Calculated properties

| Compound | Space group | System | Functional | Theoretical band-gap energy [eV] | expt. |
|---|---|---|---|---|---|
| In2Ga3P4Sb | Cm | - | HSEsol | 1.36 | - |
| calcium thioaluminate | I422 | - | r²SCANh | 4.73 | CaAl2S4 (Fddd): band gap = 4.83 eV (single crystal, 13 K, optical absorption) |
| rhombohedral barium metatitanate | - | (10-10) in-plane biaxial strain of +3%, no out-of-plane cell relaxation | GLLB-SC | 4.71 | BaTiO3 (perovskite): band gap = 3.2 eV (approximate, undoped) |
| Ni4Sn5Ge3 | P-43m | uniaxial strain ε = +2.4% along [001] | r2SCAN meta-GGA | 0.00 | - |
| InAlN2 | R3m | - | evGW0@r²SCAN | 1.93 | Al0.5In0.5N (alloy, wurtzite, P63mc): optical gap = 2.56 eV (film, sputtered on sapphire, degenerate n-type 10^20-10^21 cm-3, Burstein-Moss shifted) |
| rock-salt baria | Fm-3m | - | DFT-LDA | 1.68 | band gap = 4.0 eV (rocksalt) |
| Au2HgGeTe4 | I-42m | uniaxial strain ε = +0.5% along [100] | OFR2 | 0.00 | - |
| cubic zinc monosulfide | - | - | QSGW | 4.15 | band gap = 3.54 eV (sphalerite, 298 K) |